## orthorhombic Pb4SSe3 (Pmm2)
rev-vdW-DF2 results
density: 7.952 g/cm3
mean nearest-neighbour distance: 3.028 Å
length of lattice vector a: 4.319 Å
b-axis length: 12.27 Å
unit cell dimension c: 4.325 Å
mean Pb-site bond distance (CN = 3): 3.037 Å

## PbSi2 (C2/m), -1.6% biaxial strain in the (001) plane
GGA-PBE results
mean atomic volume: 26.0 Å3/atom

## trigonal Hf3Mo3C2N4 (P3m1), +1.5% biaxial strain parallel to (11-20)
PET-MAD-S 1.6 (machine-learned potential) results
strain energy per atom: 8.373 meV/atom
average in-plane stress (σ_xx + σ_yy)/2 (tensile > 0): 8.015 GPa

## tetragonal NbRuNiSi2 (I-4m2)
GGA-PBE results
density: 7.308 g/cm3
mean nearest-neighbour distance: 2.426 Å
length of lattice vector a: 3.723 Å
unit cell dimension c: 10.13 Å
mean Nb-site bond distance (CN = 16): 3.009 Å

## monoclinic WRu3O8 (P2/m)
PET-MAD-S 1.6 (machine-learned potential) results
mean atomic volume: 10.7 Å3/atom

## rhombohedral Zn2InAl3O8 (R-3m), 12 GPa
r²SCAN results
hole effective mass (harmonic mean over directions): 1.735 m_e

## hexagonal FeRhGe (P-62m)
BLYP results
magnetization M: 0.92 μB/atom

## monoclinic CsMn3P5O19 (Cm)
r²SCAN results
largest atomic spin magnetic moment: 2.860 μB

## wurtzite GaAs (P63mc)
GW (G0W0 from PBE) results
calculated E_g^dir: 1.277 eV
measured: GaAs (cubic, F-43m): band gap 1.4 eV (298 K)

## orthorhombic ScInGaN3 (Imm2), -1.2% biaxial strain parallel to (001)
B3LYP results
calculated band gap: 2.65 eV

## orthorhombic NbPtSi2 (Pmmm)
GGA-PBEsol results
D(E) averaged from about 0.2 eV below to about 0.2 eV above E_F: 0.570 states/eV per atom
mean Fermi speed: 4.938 10⁵ m/s

## CuAu-ordered Ga2PAs
r²SCAN results
mean atomic volume: 21.5 Å3/atom

## zinc-blende SiGe
GGA-PBEsol results
remark: without LO-TO splitting
ω_max(Γ): 410 cm^-1
measured: Si0.5Ge0.5 (diamond-type random alloy, Fd-3m): highest zone-centre phonon 490 cm⁻¹ (film, 300 K, Raman scattering)

## trigonal AuCu3In4 (P3m1)
LDA results
D(E) averaged from about 0.2 eV below to about 0.2 eV above E_F: 0.356 states/eV per atom

## orthorhombic PbSi3O8 (Immm)
GGA-PBEsol results
E_f: -2.08 eV atom⁻¹

## orthorhombic Sc2InAlN4 (Pmmm), +0.75% biaxial strain parallel to (001)
GGA-PBE results
mean atomic volume: 11.3 Å3/atom

## trigonal MgZn5O6 (P3m1), under uniaxial strain of -3% in the [1-100] direction
rigid-ion Morse (force field) results
mean atomic volume: 11.6 Å3/atom

## orthorhombic SnSiO4 (Cmmm), -1% biaxial strain parallel to (001)
GW (G0W0 from PBEsol) results
calculated E_g^dir: 4.367 eV

## trigonal YAlN2 (P3m1)
GGA-PBE results
hole effective mass (harmonic mean over directions): 1.653 m_e

## half-Heusler HoNiSb
GGA-PBE results
magnetization M: 1.31 μB/atom

## BP, sheet
GGA-PBEsol results
conduction band minimum below the vacuum level: 4.29 eV

## trigonal Re2SSe2Te (P3m1)
LDA results
D(E) averaged from about 0.2 eV below to about 0.2 eV above E_F: 0.793 states/eV per atom
largest atomic spin magnetic moment: 0.000 μB

## BaCaTi2O6 (Fm-3m), -1.5% biaxial strain in the (111) plane
r²SCAN results
strain energy per atom: 6.856 meV/atom
average in-plane stress (σ_xx + σ_yy)/2 (tensile > 0): -6.161 GPa

## t-ZrO2, (001) biaxial strain, ε_∥ = +3.6%, ε_⊥ = 0
GGA-PBEsol results
strain energy per atom: 48.82 meV/atom
average in-plane stress (σ_xx + σ_yy)/2 (tensile > 0): 18.34 GPa

## V2WMoTe8 (Pmm2)
GGA-PBEsol results
remark: doubtful
D(E) averaged from about 0.4 eV below to about 0.4 eV above E_F: 0.534 states/eV per atom

## rhombohedral Ti2NbTa2C5 (R3m), -0.5% biaxial strain parallel to (10-10)
GGA-PBE results
D(E) averaged from about 0.2 eV below to about 0.2 eV above E_F: 0.308 states/eV per atom
strain energy per atom: 1.109 meV/atom
average in-plane stress (σ_xx + σ_yy)/2 (tensile > 0): -3.139 GPa

## GaAlN2 (P3m1)
GGA-PBEsol results
hole effective mass (harmonic mean over directions): 0.695 m_e

## orthorhombic CuZn3Sn2 (Pmm2)
LDA results
mean atomic volume: 18.0 Å3/atom

## tetragonal MgLa2O4 (I4/mmm), uniaxial ε_[110] = +2.4%, ε_⊥ = 0
GGA-PBE results
calculated E_g^dir: 2.596 eV

## monoclinic NbSe2Br2 (C2/m), (001) biaxial strain, ε_∥ = +3.6%, ε_⊥ = 0
GGA-PBE results
remark: doubtful
hole effective mass (harmonic mean over directions): 1.568 m_e

## rhombohedral BaAl2TiO6 (R32)
GGA-PBEsol results
average electron effective mass: 1.02 m_e

## Na2ScNiF7 (Imma)
r²SCAN results
largest atomic spin magnetic moment: 1.760 μB